LaNbO₄ (F4̄3m) by r2SCAN meta-GGA (remark: without LO-TO splitting) => ω_max(Γ) 928 1/cm [experimental value: LaNbO4 (C2/c): highest zone-centre phonon = 803 cm⁻¹ (at room temperature, by Raman spectroscopy, on a polycrystal)]